Computed values

bromoform (CHBr3) (space group P6_3) (at 4.5 GPa) was studied in r2SCAN+D3(BJ) (remark: without LO-TO splitting), where its highest zone-center phonon equals 3181 cm-1.
Pd2Pt2Si (space group Cmmm) was studied in PET-OMat-S (machine-learned potential) (remark: without LO-TO splitting), where its highest zone-center phonon equals 345 cm-1.
Pd3Ga2 (space group P-3m1) was studied in PET-MAD-S 1.6 (machine-learned potential) (remark: without LO-TO splitting), where its highest zone-center phonon equals 214 cm-1.
ZrSi5Ge6 (space group C222) was studied in PET-OMat-S (machine-learned potential) (remark: without LO-TO splitting), where its highest zone-center phonon equals 371 cm-1.
mercury(II) molybdate (space group I4_1/a) was studied in r2SCAN+rVV10 (remark: without LO-TO splitting), where its highest zone-center phonon equals 868 cm-1.
Ta3Pd2PtIn3 (space group P-62m) was studied in MACE-MPA-0 (machine-learned potential) (remark: without LO-TO splitting), where its highest zone-center phonon equals 187 cm-1.
Within MACE-MPA-0 (machine-learned potential), Ag2YGaGeO6 (space group C2) (remark: without LO-TO splitting) is found to have a highest zone-center phonon of 608 cm-1.
C9H5F3MoO3 (space group P1) (at 4 GPa) was studied in r2SCAN+D3(BJ) (remark: without LO-TO splitting), where its highest zone-center phonon equals 3325 cm-1. Measurements on C9H5F3MoO3 (P1) at ambient pressure find a highest zone-centre phonon of 3126 cm⁻¹ (ATR infrared spectroscopy).
ScTaN2O (space group P4mm) was studied in SevenNet-l3i5+D3(BJ) (machine-learned potential) (remark: without LO-TO splitting), where its highest zone-center phonon equals 764 cm-1.
Within optB88-vdW, Zr2SnSe6 (space group P-31m) (remark: without LO-TO splitting) is found to have a highest zone-center phonon of 233 cm-1.
Within PET-OMat-S (machine-learned potential), W4PtGaS8 (space group F-43m) (remark: without LO-TO splitting) is found to have a highest zone-center phonon of 583 cm-1.
Within SevenNet-l3i5 (machine-learned potential), Sn6Ge5Si (space group P3m1) (remark: without LO-TO splitting) is found to have a highest zone-center phonon of 297 cm-1.
Within MACE-MPA-0 (machine-learned potential), Ba2Al3InO8 (space group P3) (remark: without LO-TO splitting) is found to have a highest zone-center phonon of 926 cm-1.
Within MACE-MPA-0+D3(BJ) (machine-learned potential), Ca3Mg2Li2P4 (space group P-3m1) (remark: without LO-TO splitting) is found to have a highest zone-center phonon of 476 cm-1.
Ta7Cr6 (space group R-3m) was studied in MACE-MPA-0 (machine-learned potential) (remark: without LO-TO splitting), where its highest zone-center phonon equals 250 cm-1.
Within PET-OMAD-S (machine-learned potential), CdPb4S4Se (space group R3m) (remark: without LO-TO splitting) is found to have a highest zone-center phonon of 227 cm-1.